Pb3Sn(0001) slab (P63/mmc), thickness t = 11.3 Å
functional: DFT-r2SCAN
theoretical electronic band gap: 0.00 eV

SiGe (P3m1), germanium-site antimony (site 1 of 3), 1/12 substitution
functional: GFN1-xTB (tight binding)
theoretical energy gap between occupied and unoccupied states: 0.000 eV

GeSiO4 (P21), (001) surface, 21.4 Å film
functional: DFT-PBE
average nearest-neighbor distance: 1.673 Å
extent of the slab's atomic coordinates along the surface normal: 21.11 Å
minimum interatomic distance: 1.634 Å

Sn2GeSi7 (Cm)
functional: DFT-r2SCAN
unit-cell parameter a: 6.962 Å
lattice parameter b: 4.019 Å
c lattice constant: 16.63 Å

GaAl2N3 (P3m1), aluminum-site scandium (site 4 of 4), 8.33% Sc doping
functional: DFT (LDA)
unit-cell parameter a: 3.137 Å
c lattice constant: 15.09 Å
mean dopant-site bond length (CN = 4): 2.042 Å
relative change in volume per atom: 1.693 %

GeSi3C3Sn(010) slab (Cm), thickness t = 3.4 Å
functional: DFT-PBEsol
E_vac − EF: 4.83 eV

WSTe, two-dimensional (2D) nanosheet
functional: DFT-PBE
remark: doubtful
ionisation energy: 4.29 eV

gallium(III) arsenide (GaAs), (10-10) thin film, ~10 Å thick, outermost As replaced by N
functional: HSE06@PBE
ionisation energy: 5.10 eV

Sb4Se3S3 (C2/m)
functional: r²SCAN+D4
theoretical electronic band gap: 0.00 eV
expt.: Sb4Se3S3 (alloy, Pnma): band gap 1.33 eV (nanostructure, optical absorption)

Pd2PtSeS5, two-dimensional (2D) nanosheet
functional: DFT-PBEsol
remark: doubtful
electron affinity χ: 4.99 eV

Cd2HgS2Se (Cm), neutral Hg interstitial, 36-atom cell
functional: HSE06@PBE
theoretical width of the largest electronic gap close to EF: 0.784 eV
theoretical energy gap between occupied and unoccupied states: 0.784 eV

Na2IrO3 (C2/m)
functional: MS2
density of electronic states g(E) within roughly 0.4 eV on either side of the Fermi level: 0.367 states/eV per atom
near-EF spin polarization: -56.99 %
largest single-site spin moment (m_max): 0.624 μ_B
expt.: ordered moment 0.22 μB (for Ir, at a low temperature, by neutron diffraction, on a single crystal)

half-Heusler TaCoSb, neutral tantalum self-interstitial, 24-site supercell
functional: DFT-PBE
greatest distance moved by any host atom: 2.845 Å

theta-aluminium oxide(100) slab (C2/m), thickness t = 5.8 Å
functional: PBEsol+D3(BJ)
remark: doubtful: it includes the strain energy of another functional's geometry
γ_surf: 1.32 J/m^2
expt.: Al2O3 (phase not stated): mean surface energy 0.905 J/m² (polycrystal)

W2Mo2SSe7 (P3m1), tungsten-site niobium (site 2 of 2), 1/6 substitution
functional: PBE+D3(BJ)
unit-cell parameter a: 3.278 Å
c lattice constant: 25.20 Å
mean dopant-site bond length (CN = 6): 2.565 Å
relative change in volume per atom: 0.250 %

C54 titanium disilicide(001) slab (Fddd), thickness t = 4.2 Å
functional: DFT-PBEsol
density of electronic states g(E) within roughly 0.2 eV on either side of the Fermi level: 0.779 states/eV per atom

NbAlN2 (P-3m1), neutral niobium vacancy, (0001) biaxial strain ε = +2.4% (indexed on the ordered crystal's axes), 36 atoms per cell, elemental reference states
functional: DFT-PBE
formation energy E_f: 1.49 eV

cubic indium(III) nitride(110) slab, thickness t = 10.7 Å
functional: WC
ionisation energy: 5.25 eV

BeSnP2 (I-42d), (110) surface, 3.8 Å film
functional: DFT-PBEsol
γ_surf: 0.83 J/m^2

rocksalt strontium sulphide(001) slab (Fm-3m), thickness t = 12.0 Å
functional: HSE06@PBE
theoretical electronic band gap: 3.54 eV
expt.: bulk SrS (Fm-3m): band gap 4.1 eV (298 K)

tantalum(V) oxide (Ta2O5) (Pmmn), (010) facet, thickness t = 19.7 Å
functional: PBE0@PBE
theoretical electronic band gap: 3.57 eV
expt.: bulk Ta2O5 (Amm2): band gap 4.0 eV (powder, diffuse reflectance)

InGa2As3 (P21), gallium-site germanium (site 1 of 2), 1/8 substitution
functional: PBE+D3
remark: doubtful: it includes the strain energy of another functional's geometry
substitutional energy: 1.02 eV

PbSn4SeTe4 (I4mm), (100) surface, 4.5 Å film
functional: DFT-PBE
ionisation energy: 4.71 eV

LiAg, (110) film, about 11 Å thick, with Zn for the outermost Li
functional: DFT-r2SCAN
E_vac − EF: 4.27 eV

Hf4TiSnS12 (P-1)
functional: DFT-HSE06
theoretical Eg^dir: 1.288 eV

orthorhombic germanium monoselenide, two-dimensional (2D) nanosheet, 3L
functional: DFT-PBE
electron affinity χ: 3.59 eV
expt.: GeSe (Pnma): electron affinity 4.27 eV (ionisation energy less the band gap)

wurtzite aluminum nitride, aluminum-site germanium, biaxial ε∥ = +2.4% on (0001), doping level 1/36
functional: DFT-PBE
remark: doubtful: it includes the strain energy of another functional's geometry
substitutional energy: 4.68 eV

KSbO2(001) slab (C2/c), thickness t = 4.6 Å
functional: DFT-PBEsol
electron affinity χ: 2.28 eV

Al4GaP4Sb (Cm)
functional: PBE0@PBE
theoretical electronic band gap: 2.03 eV

W3MoS8 (P-6m2), neutral sulfur vacancy (site 2 of 4), 48-atom supercell, elemental reference states
functional: PBE+D3(BJ)
formation energy E_f: 3.45 eV

M'-YTaO4 (P2/c)
functional: DFT (LDA)
theoretical electronic band gap: 3.87 eV
expt.: optical gap 5.1 eV (at an unstated temperature, from absorption and luminescence, on a powder)

Pb4Sn3S2Se5 (C2), tin-site bismuth (next to 6 Se), 1/6 substitution
functional: DFT-PBE
remark: doubtful
substitutional energy: 0.51 eV